DFT results

PET-OMat-S (machine-learned potential) run on cubic perovskite PbMoO₃ finished: G_Hill = 42.21 GPa, VRH Young's modulus = 116.1 GPa, single-crystal elastic constant C11 = 197.9 GPa, single-crystal elastic constant C12 = 133.7 GPa, single-crystal elastic constant C44 = 50.69 GPa, Hill-averaged Poisson ratio = 0.375
DFT (PBE) run on Sn₄SSeTe₂ [Pmm2], on the lattice of Hg4SSeTe2 finished: nearest-neighbor distance averaged over all atoms = 2.884 Å, Sn-site bond length averaged over the 6 nearest neighbours = 2.969 Å
GFN1-xTB (tight binding) run on ordered Mo₀.₇₅W₀.₂₅S₂ [Imm2] (remark: doubtful: it relaxed to a cell whose proportions differ from the given one's by over 8%) finished: lowest Γ-point phonon frequency excluding acoustic modes (imaginary reported as negative) = 21.58 cm-1
DFT (PBE) run on cubic strontium zirconate [Pm3̄m] finished: Hill-averaged Poisson ratio = 0.255, aggregate compressional wave velocity VP = 7.262 km s⁻¹, polycrystalline shear wave velocity = 4.165 km s⁻¹, Debye characteristic temperature from elastic data = 564.1 K [experimental value: SrZrO3 (Pnma): Poisson's ratio = 0.25]
rev-vdW-DF2 run on ordered FeS₀.₅Se₀.₅ [P4mm] finished: density of states within about 0.2 eV of the Fermi energy = 0.631 states/eV per atom, average electron speed at the Fermi level = 2.734 10⁵ m/s
DFT-LDA run on Au₃Mg [Pm3̄m] finished: single-crystal elastic constant C44 = 51.30 GPa, Hill-averaged Poisson ratio = 0.395, aggregate compressional wave velocity VP = 3.500 km s⁻¹, polycrystalline shear wave velocity = 1.460 km s⁻¹, Debye characteristic temperature from elastic data = 192.7 K
DFT (PBEsol) run on Mg₃CdZn₄O₈ [Pm] finished: directional harmonic mean hole mass ⟨1/mh*⟩⁻¹ = 0.671 mₑ
GW (G0W0 from PBE) run on MgBrI [P3m1] finished: calculated minimum vertical band gap = 4.863 eV
DFT (PBEsol) run on α-zirconium, +2.25% shear strain between [0001] and [1-100] finished: lowest Γ-point phonon frequency excluding acoustic modes (imaginary reported as negative) = 63.79 cm-1
HSE06@PBE run on SiO2 [P1] finished: calculated minimum vertical band gap = 7.543 eV [experimental value: SiO2 (P42/mnm): optical gap = 8.75 eV (single crystal, 290 K, optical absorption threshold)]
BLYP run on gallium oxide [R3̄] (remark: doubtful: it includes the strain energy of another functional's geometry) finished: formation energy from the elements = -1.79 eV/atom [experimental value: Ga2O3 (C2/m): formation enthalpy = -261 kcal/mol (298 K)]
r2SCAN meta-GGA run on In₂TeP [R3̄m] finished: density of states within about 0.2 eV of the Fermi energy = 0.203 states/eV per atom, average electron speed at the Fermi level = 11.82 10⁵ m/s
DFT (PBE) run on Nd₃Ni₂Ga₉ [Immm] (remark: 4f levels left out) finished: calculated E_CBM − E_VBM over the mesh k-points only (may exceed the true Eg, taken as 0 if below 0.1 eV) = 0.00 eV
DFT-LDA run on Ga2ScBN4 [Cm] finished: calculated minimum vertical band gap = 2.297 eV
PBE0@PBE run on Cd₂MgS₂Se [P3m1] finished: calculated Eg = 2.59 eV
PBE+U run on GeHf₂O₆ [C222] (remark: doubtful) finished: directional harmonic mean hole mass ⟨1/mh*⟩⁻¹ = 2.831 mₑ
DFT (PBE) run on Zr₆RhCo₆In₁₆ [Fm3̄m] finished: atomic volume = 19.3 Å3/atom
AM05 run on NbSiAs [P4/nmm] finished: atomic volume = 15.9 Å3/atom [experimental value: volume = 16.04 Å³/atom (diffraction)]
DFT (PBEsol) run on NiSbSe₄ [P2/m] finished: density of states within about 0.2 eV of the Fermi energy = 0.481 states/eV per atom
HSE06@PBE run on Rb2PdC2 [P-3m1] finished: calculated minimum vertical band gap = 2.501 eV [experimental value: smallest direct gap = 2.77 eV (powder, diffuse reflectance)]
PET-OMat-S (machine-learned potential) run on BaSnS3 [P63/mmc] finished: lowest Γ-point phonon frequency excluding acoustic modes (imaginary reported as negative) = -62.68 cm-1
CHGNet 0.3.0 (machine-learned potential) run on hcp Ru [P63/mmc] (remark: without LO-TO splitting) finished: highest-frequency Γ mode without LO–TO splitting = 100 cm-1
DFT (PBEsol) run on rocksalt niobium carbide, +1.6% biaxial strain in the (001) plane (remark: without LO-TO splitting) finished: highest-frequency Γ mode without LO–TO splitting = 559 cm-1 [experimental value: unstrained NbC (Fm-3m): zone-centre TO phonon = 17 THz, or 567 cm⁻¹ (zone-centre optical mode, TO and LO not distinguished)]
DFT (PBE) run on VMnB4 [Pmmm] finished: atomic volume = 7.7 Å3/atom
SevenNet-l3i5 (machine-learned potential) run on Al₂BiSe₄ [P4/nnc] finished: atomic volume = 28.7 Å3/atom
PET-OMat-S (machine-learned potential) run on TiNbCo₆ [P4/mmm] finished: incompressibility = 199 GPa
PET-OMat-S+D3(BJ) (machine-learned potential) run on Zn₅S₂Se₂Te [R3m] finished: formation energy from the elements = -0.65 eV/atom
DFT (PBE) run on BiSb₅Te₉, sheet, +2% uniaxial strain in its plane, at right angles to a shortest lattice vector, other dimensions held finished: nearest-neighbor distance averaged over all atoms = 3.061 Å, distance between the outermost atomic planes = 7.414 Å, smallest first-neighbour distance of antimony = 3.011 Å, distance from Sb to its farthest first-shell neighbor = 3.245 Å
DFT-LDA run on TaMoTe₄ [P6̄m2], +2.4% biaxial strain in the (0001) plane finished: calculated Eg = 0.00 eV
DFT (PBE) run on Ta2O5 [Pmmn], at 10 GPa (remark: doubtful: it includes the strain energy of another functional's geometry) finished: H − H(I4/mmm) = -413.6 meV atom⁻¹
DFT (PBE) run on SnPb6SeTe6 [R3m] finished: theoretical density = 7.645 g/cc, nearest-neighbor distance averaged over all atoms = 3.223 Å, unit cell dimension a = 4.590 Å, lattice parameter c = 78.80 Å
DFT (PBEsol) run on hexagonal HfRuP finished: formation energy from the elements = -1.15 eV/atom